We ran rev-vdW-DF2 on H2MnO2 in C2/m, monoclinic and found that its magnetic moment per atom is 0.00 μ_B/atom.

We ran PET-OMat-S (machine-learned potential) on quadruple perovskite YV4Cu3O12 and found that its lowest optical phonon frequency at Γ (imaginary shown as negative) is 90.42 1/cm.

When BaC2 in C2/m is calculated with r2SCAN meta-GGA, the mh* (harmonic average over directions) is 3.955 m_e.

When IrTeBr in P3m1, trigonal is calculated with HSE06 hybrid DFT, the calculated minimum vertical band gap is 2.272 eV.

We ran r2SCAN+rVV10 on NaYSn2O6 in P4/mmm, tetragonal and found that its volume is 12.7 Å3/atom.

When Ag12Zn3Sn in P4/mmm is calculated with PET-OMAD-S (machine-learned potential), the GH is 29.89 GPa, the Young's modulus E in the Hill approximation is 81.92 GPa, the elastic modulus C11 is 131.8 GPa, the elastic modulus C12 is 92.00 GPa, the elastic modulus C13 is 93.12 GPa and the elastic modulus C33 is 128.4 GPa.

When N in P2_1, monoclinic (at p = 1 GPa) is calculated with LAK, the calculated minimum vertical band gap is 7.671 eV. In the lab, N2 (Pa-3) shows an optical gap of 8.5 eV (film, 6 K, VUV absorption).

When PbTeWO6 in P3, trigonal is calculated with r2SCAN meta-GGA, the calculated band-gap energy is 3.20 eV.

When Bi2SbAsS6Se2 in P1, triclinic is calculated with PET-MAD-S 1.6 (machine-learned potential), the lowest optical phonon frequency at Γ (imaginary shown as negative) is 35.84 1/cm.

We ran MACE-MPA-0 (machine-learned potential) on Fe2CrMn in Fm-3m, cubic and found that its lowest optical phonon frequency at Γ (imaginary shown as negative) is 165.0 1/cm.

When HfW3N2 in P4mm, tetragonal is calculated with PET-OMat-S (machine-learned potential) (remark: without LO-TO splitting), the ω_max(Γ) is 625 1/cm.

We ran MACE-MPA-0 (machine-learned potential) on Pd3CuSn2Sb6 in R-3, rhombohedral and found that its lowest optical phonon frequency at Γ (imaginary shown as negative) is 41.58 1/cm.

We ran r2SCAN meta-GGA on Sc2N3 in P-3m1, trigonal and found that its DOS within ~0.2 eV of EF is 0.737 states/eV per atom.

We ran GW (G₀W₀@r2SCAN) on ordered Si0.5Ge0.5 in P-6m2, hexagonal ((10-10) in-plane biaxial strain of -0.75%) and found that its calculated minimum vertical band gap is 1.384 eV.

We ran rev-vdW-DF2 on MgIr2Al2 in Pmmn, orthorhombic and found that its DOS within ~0.2 eV of EF is 0.284 states/eV per atom.

We ran DFT (PBEsol) on CsPbInBr5Cl in P1 and found that its lattice constant a is 7.291 angstrom, its volumetric mass density is 4.077 g/cm³ and its average nearest-neighbor distance is 2.753 angstrom.

We ran r2SCANh on Na2HCl in P4/mmm and found that its calculated minimum vertical band gap is 5.087 eV and its median of the energy distribution of optical transitions is 8.989 eV.

We ran PET-MAD-S 1.6 (machine-learned potential) on FrLiHgS2 in I-4m2, tetragonal (remark: without LO-TO splitting) and found that its ω_max(Γ) is 285 1/cm.

When ordered PdGe0.5Si0.5 in P2_1, monoclinic (cell parameters taken from Ni2GeSi) is calculated with r2SCAN meta-GGA, the DOS within ~0.2 eV of EF is 0.251 states/eV per atom.

We ran DFT-LDA on CuAuSn in I4/mmm, tetragonal (remark: doubtful: it includes the strain energy of another functional's geometry) and found that its E_form is -0.06 eV atom⁻¹.

We ran PET-OMat-S (machine-learned potential) on ordered BaNi2In1.5Ga0.5 in P-4m2, tetragonal and found that its lowest optical phonon frequency at Γ (imaginary shown as negative) is -31.97 1/cm.

We ran SOGGA11 on Y4Co2Sn5 in C2/m, monoclinic (remark: doubtful: it includes the strain energy of another functional's geometry) and found that its E_form is -0.79 eV atom⁻¹.

When Ru7Pt in Fmm2, orthorhombic (-2% strain applied along the [010] axis) is calculated with PET-MAD-S 1.6 (machine-learned potential), the volume is 13.6 Å3/atom.

When Mg4Pd3Cu in Pmmm, orthorhombic is calculated with HSE12s, the calculated band-gap energy is 0.00 eV.